Calculated properties

According to GGA-PBEsol, In₂PAs (No. 115) (uniaxial strain ε = +1% along [001]) has a unit-cell edge length a of 4.214 Å, a c-axis lattice parameter of 6.037 Å, a crystallographic density Dx of 5.197 g/cc, a mean NN distance of 2.577 Å, a shortest P–X distance (X in the first shell) of 2.563 Å and a longest P–X distance (X = first-shell neighbor) of 2.563 Å.
At the GGA-PBE level, CaHgGeSe₃ (No. 174) (remark: without LO-TO splitting) shows a maximum zone-center phonon frequency (no LO-TO splitting) of 297 cm^-1.
According to LDA, CoNiAl2 (P4/mmm) has a lowest q = 0 optical phonon frequency ν_opt (minus sign if imaginary) of 190.4 cm^-1.
According to GGA-PBEsol, Pb₂MoWO₈ (No. 82) (under uniaxial strain of -3% in the [110] direction, other dimensions fixed) (remark: doubtful) has a directionally averaged hole effective mass (harmonic mean) of 1.219 mₑ.
At the GGA-PBE level, TaSi (No. 65) (constrained to the ZrSi lattice) shows a density of states N(E) averaged over approximately EF ± 0.2 eV of 0.520 states/eV per atom and a Fermi velocity averaged over the Fermi surface of 7.412 10⁵ m/s.
According to PET-OMat-S (machine-learned potential), W₂VN₃ (No. 31) has a compression modulus of 356 GPa.
At the r²SCAN level, TiTaRe₂ (No. 47) ((010) biaxial strain, ε∥ = +2%, ε⊥ = 0) shows a calculated electronic band gap of 0.00 eV.
At the CHGNet 0.3.0 (machine-learned potential) level, wurtzite mercury selenide (remark: without LO-TO splitting) shows a maximum zone-center phonon frequency (no LO-TO splitting) of 147 cm^-1. Experiment gives HgSe (F-43m) a highest zone-centre phonon of 132 cm⁻¹ (far-infrared reflectivity).
According to MEAM (force field), Fe₂Co₃Ni₃ (No. 47) (uniaxial strain ε = -1.2% along [100]) has a total energy per atom referenced to zero strain of 0.937 meV/atom and an applied uniaxial stress (σ > 0 for tension) of -2.204 GPa.
At the GGA-PBEsol level, Ga₃P₂As (No. 156) shows an average volume per atom of 20.9 Å³/atom.
At the GGA-PBEsol level, MoCrSi₂ (No. 4) (-0.8% (001) biaxial strain) shows an average volume per atom of 12.9 Å³/atom.
According to WC, barium triselenide (BaSe₃) (No. 113) (remark: without LO-TO splitting) has a maximum zone-center phonon frequency (no LO-TO splitting) of 241 cm^-1.